Calculated properties

compound, symmetry, case, method, remark, result, expt.
Ca2Pd5PtAl4, No. 65, -, DFT-LDA, -, formation energy -0.92 eV/atom, -
MgY2In9, No. 123, "neutral vacant yttrium site (Va_Y), 24-site supercell", HSE06 hybrid DFT, -, density of states within about 0.4 eV of the Fermi level 0.404 states/eV per atom, -
Cu3PS4, I-42m, -, MVS, -, median energy of the optical transitions 4.739 eV, -
Au2In, No. 139, "palladium incorporated on the gold sublattice (Pd_Au), 1/18 substitution", HSE06 hybrid DFT, -, density of states within about 0.4 eV of the Fermi level 0.294 states/eV per atom, -
Cs2BaCd2Te4, C2/m, "(010) surface, 7.1 Å film", PBEsol+D3(BJ), -, ionization energy 2.96 eV, -
fcc iron, No. 225, "silver on a lattice site (Ag_Fe), 1/27 substitution", HSE06 hybrid DFT, -, density of states within about 0.4 eV of the Fermi level 0.599 states/eV per atom; spin polarisation near the Fermi level -54.69 %; net spin moment of the cell 79.96 μB; largest spin moment on one atom 3.220 μB, -
Pt4Cu5Al, P-1, "Cd substituting for Cu (next to 2 Al, 6 Cu and 4 Pt), 1 in 15", DFT (PBEsol), -, density of states within about 0.4 eV of the Fermi level 0.364 states/eV per atom, -
potassium chromite, No. 12, -, DFT (PBEsol), -, largest spin moment on one atom 2.708 μB, -
A15 Nb3Pt, No. 223, -, HISS, -, density of states within about 0.4 eV of the Fermi level 0.823 states/eV per atom, -
CaYO2Cl, No. 12, "bromine incorporated on the chlorine sublattice (Br_Cl), 1/6 substitution", DFT (PBEsol), -, substitution energy 0.35 eV, -
chalcopyrite silver aluminum sulfide, No. 122, -, DFT (PBEsol), -, volume 20.7 Å³/atom, volume 20.80 Å³/atom (diffraction)
HfPtNiZn, F-43m, -, r2SCAN meta-GGA, -, formation energy -0.68 eV/atom, -
Sn2GeSi, No. 24, "antimony incorporated on the tin sublattice (Sb_Sn) (next to 2 Ge and 2 Sn), 1/16 substitution", r2SCAN+SOC, doubtful: it includes the strain energy of another functional's geometry, substitution energy 0.40 eV, -
Ti3Pd3Si2Ge, No. 174, -, RPA@r2SCAN, -, formation energy -0.77 eV/atom, -
SrCaSi4, No. 164, "(11-20) facet, slab thickness = 7.8 Å", BEEF-vdW, -, density of states within about 0.2 eV of the Fermi level 0.347 states/eV per atom, -
Ba4TeI4, No. 12, "(110) facet, slab thickness = 9.2 Å", r2SCAN meta-GGA, -, ionization energy 2.62 eV, -
Sc4BiS2, No. 11, "lead incorporated on the bismuth sublattice (Pb_Bi), 1/4 substitution", mBEEF, doubtful: it includes the strain energy of another functional's geometry, substitution energy 0.25 eV, -
Be2Ge2PSbAs2, No. 5, -, r2SCAN meta-GGA, -, transverse speed of sound in a polycrystal 3.434 km/s; elastic Debye temperature 412.5 K, -
Pt2ZnGe2, No. 164, -, r2SCAN meta-GGA, -, formation energy -0.33 eV/atom, -
Pt6Ni5Si, Cmmm, "(010) surface, 5.8 Å film", DFT-LDA, -, net magnetic moment 0.33 μB/atom, -
6H-barium titanate, -, "phosphorus incorporated on the oxygen sublattice (P_O) (site 1 of 2), 1/18 substitution", r2SCAN meta-GGA, "doubtful: the moment doesn't fit the electron count, so bands are partly filled on this k-mesh", net spin moment of the cell 0.760 μB; largest spin moment on one atom 0.393 μB, -
Cd3Zn5Te8, No. 8, "antimony incorporated on the tellurium sublattice (Sb_Te) (site 6 of 8), 1/24 substitution", HSE06 hybrid DFT, doubtful: it includes the strain energy of another functional's geometry, substitution energy 1.86 eV, -
Y3Cu4Si4, No. 12, "zinc incorporated on the copper sublattice (Zn_Cu), 1/12 substitution", r2SCAN meta-GGA, -, density of states within about 0.4 eV of the Fermi level 0.194 states/eV per atom, -
NbIr, No. 51, "magnesium incorporated on the niobium sublattice (Mg_Nb) (site 2 of 2), 1/12 substitution", HSEsol, doubtful: this method may have relaxed the cell to another structure than the given one, density of states within about 0.4 eV of the Fermi level 0.414 states/eV per atom, -